Computed values

trigonal AgRhC2O6 in P-31c
functional: r²SCAN+D4
formation energy: -1.1 eV/atom

tetragonal AlBeCo in P4/nmm
functional: r²SCAN
volume: 11 Å³/atom

delta-TiH2
functional: r²SCAN
volume: 7 Å³/atom
lab value: volume = 7.42 Å³/atom (diffraction)

monoclinic RbTeSe in Cm
functional: r²SCAN+rVV10
density: 4.12 g/cm³
cohesive energy: 2.76 eV/atom